Simulation summary

Compound; Space group; Case; Theory; Result; measured
Sr3Mg4Ag4; Immm; -; r²SCAN; "reflectance (450 nm) 66 %; reflectance (550 nm) 68 %; reflectance (633 nm) 76 %; reflectance (650 nm) 77 %"; -
Ba2PdPtSn4; Amm2; -; r²SCAN; "elastic constant (C11) 90.8 GPa; elastic constant (C12) 60.5 GPa; elastic constant (C13) 32.4 GPa; elastic constant (C22) 104 GPa; elastic constant (C23) 36.0 GPa; elastic constant (C33) 68.7 GPa"; -
Ba2SiP3; Cmce; -; r2SCAN+rVV10; "electrons per atom (filled shells, Ba 5p) 6.0; band centre from the Fermi level (filled shells, Ba 5p) -12.61 eV; electrons per atom (filled shells, Si 3p) 2.5; electrons per atom (filled shells, P 3p) 4.3; band centre from the Fermi level (filled shells, P 3p) -1.62 eV"; -
Y2Rh3Al5; Cmc21; -; r²SCAN; "electrons per atom (filled shells, Y 4d) 2.1; band centre from the Fermi level (filled shells, Y 4d) -2.60 eV; electrons per atom (filled shells, Rh 4d) 8.5; band centre from the Fermi level (filled shells, Rh 4d) -2.75 eV; electrons per atom (filled shells, Al 3p) 2.0; band centre from the Fermi level (filled shells, Al 3p) -3.09 eV"; -
Cs3Sr2Cl7; I4/mmm; -; r2SCAN+rVV10 shifted to the HSE06 gap; "refractive index at long wavelengths 1.60; electronic permittivity 2.54; refractive index at 589 nm 1.61; birefringence at long wavelengths 0.006; birefringence at 589 nm 0.006; Abbe number 47"; -
Co2NiAl; I-4m2; -; r²SCAN; "unscreened plasma energy of free electrons 6.74 eV; least unscreened plasma energy over polarisations 6.68 eV; lowest plasmon 16.83 eV; plasmonic quality −ε1/ε2 at 633 nm 0.16; sunlight absorbed by an opaque piece 36 %; daylight through a 10 nm film 25 %"; -
Ag6TcCl12; R-3; -; HSE06; theoretical band gap 0.20 eV; -
CoHfTe2; Cmce; -; r2SCAN+rVV10; sizes of spin moments (with spin-orbit coupling, Co) 1.16 μB; -
Cr3C2 (trichromium dicarbide); Pnma; -; r²SCAN; largest spin moment within a sphere 1.64 μB; -
SrCoPdGe2; I-4m2; -; r²SCAN; energy of formation -0.53 eV per atom; -
La3Cr4AmO12; Pm; -; r2SCAN+U; "effective density of valence states at 300 K 7.4e+20 per cm³; distance to the next valence band of its spin 0.03 eV; distance to the valence top of the other spin 0.65 eV"; -
MgCu2P4; Fddd; -; r²SCAN; "electron density of states mass 0.32 m_e; effective density of conduction states at 300 K 4.4e+18 per cm³; distance to the next conduction band 0.24 eV; hole mass 0.53 m_e; hole density of states mass 0.82 m_e; effective density of valence states at 300 K 1.9e+19 per cm³"; -
LiCaPt2Si2; P-3m1; -; r²SCAN; "colour CIELAB (L*) 86; colour CIELAB (a*) -5; colour CIELAB (b*) 9; colour CIELAB (C*) 11"; -
NaRuH2Cl8; C2/m; -; r2SCAN+rVV10; "hole mass (along b) 1.2 m_e; hole mass (along a) 1.9 m_e; hole mass (along c) 28 m_e"; -
calcite calcium carbonate; -; -; GW (G₀W₀@r2SCAN); theoretical band gap 8.76 eV; -
LaAuSn; P63/mmc; -; r²SCAN; resistivity times mean free path along worst axis 227 ×10⁻¹⁶ Ω m²; -
Ni5Pt6In; P2/m; -; r²SCAN; "mean Bader basin volume (Ni) 10.2 Å³; mean Bader basin volume (Pt) 17.1 Å³; mean Bader basin volume (In) 12.6 Å³"; -
Cm6ZrO12; R-3; -; r²SCAN; "sizes of spin moments (with spin-orbit coupling, Cm) 5.92 μB; net spin moment (with spin-orbit coupling) 38.94 μB per formula unit"; -
Nb2NiSe6; C2/m; -; r2SCAN+rVV10; "mean Bader basin volume (Ni) 13.3 Å³; mean Bader basin volume (Nb) 13.0 Å³; mean Bader basin volume (Se) 26.1 Å³"; -
K3FeAs2; Ibam; -; r2SCAN+rVV10; "electrons per atom (filled shells, K 3p) 6.0; band centre from the valence band top (filled shells, K 3p) -15.05 eV; electrons per atom (filled shells, Fe 3d) 6.4; band centre from the valence band top (filled shells, Fe 3d) -3.57 eV; electrons per atom (filled shells, As 4s) 1.8; band centre from the valence band top (filled shells, As 4s) -10.05 eV"; -
Co2HTeO6; P1; -; HSE06; theoretical band gap 3.85 eV; -
SrSiH; R-3m; -; r²SCAN; theoretical band gap 0.00 eV; -
Gd3OsAl3Ge2; P-62m; -; r²SCAN; "resistivity times mean free path along worst axis 47.9 ×10⁻¹⁶ Ω m²; spin polarisation of current 26 %"; -
LaMgGa3; I-4m2; -; r²SCAN; "mean Bader charge (La) 1.38 e; mean Bader charge (Mg) 1.50 e; mean Bader charge (Ga) -0.96 e"; -
Sn(AsO4)(OH); P-1; -; r²SCAN; "electrons per atom (filled shells, As 4s) 0.5; band centre from the valence band top (filled shells, As 4s) -8.44 eV; electrons per atom (filled shells, As 4p) 1.2; band centre from the valence band top (filled shells, As 4p) -4.45 eV; electrons per atom (filled shells, O 2p) 5.0; band centre from the valence band top (filled shells, O 2p) -2.32 eV"; -
C24H38N8O8; P-1; -; r2SCAN+rVV10; distance to the next valence band 0.10 eV; -
Cr2CoIr9; P4/mmm; 193Ir Mössbauer effect; r²SCAN; mean isomer shift against Ir metal 0.58 mm/s; -
CePaV2O8; C2; -; r2SCAN+U; magnetisation 0.25 T; -
RhPd2Sb6; P-31m; -; r²SCAN; "plasma frequency 3.80 eV; rms Fermi velocity 5.86 ×10⁵ m/s; resistivity times mean free path 20.6 ×10⁻¹⁶ Ω m²; lowest plasma frequency 3.63 eV; highest plasma frequency 4.11 eV; resistivity times mean free path along best axis 17.6 ×10⁻¹⁶ Ω m²"; -
Sc8CN3S4; R-3m; -; r²SCAN; volume 14.5 Å³ per atom; -
ZnInGaO4 (IGZO); Cmcm; -; r²SCAN; mean electron mass 0.23 electron masses; ZnInGaO4 (R-3m): electron mass 0.2 m_e (Seebeck coefficient against carrier density)
Sc3Hf2TiN6; C2/m; -; r²SCAN; "electrons per atom (filled shells, Sc 3d) 1.5; band centre from the Fermi level (filled shells, Sc 3d) -4.15 eV; electrons per atom (filled shells, Hf 5d) 2.2; band centre from the Fermi level (filled shells, Hf 5d) -4.92 eV; electrons per atom (filled shells, Ti 3d) 2.4; band centre from the Fermi level (filled shells, Ti 3d) -3.46 eV"; -